Computed values

PET-OMAD-S (machine-learned potential) run on LiHg2InSe2S2 (P-4, tetragonal) finished: average volume per atom = 25.4 Å3/atom
MACE-MPA-0 (machine-learned potential) run on TaW2 (Fd-3m, cubic) finished: average volume per atom = 17.4 Å3/atom
DFT-PBEsol run on CrCo2 (Cmcm, orthorhombic) finished: average volume per atom = 10.2 Å3/atom
DFT-r2SCAN run on BaZnAsF (P4/nmm, tetragonal) finished: average volume per atom = 21.4 Å3/atom
DFT-HSE06 run on Na3VTe4 (I-43m, cubic) finished: average volume per atom = 30.9 Å3/atom
DFT-r2SCAN run on Cs2RbAsF6 (Fm-3m, cubic), ε_biax = +2.4% in the (110) plane finished: average volume per atom = 21.4 Å3/atom
DFT-r2SCAN run on calcium fluoride (CaF2) (P4_2/mnm, tetragonal) finished: average volume per atom = 15.8 Å3/atom [measured: CaF2 (Fm-3m): volume = 13.59 Å³/atom (diffraction)]
DFT-PBEsol run on Ni8Al2P (Immm), -1.2% uniaxial strain along [100] finished: average volume per atom = 11.1 Å3/atom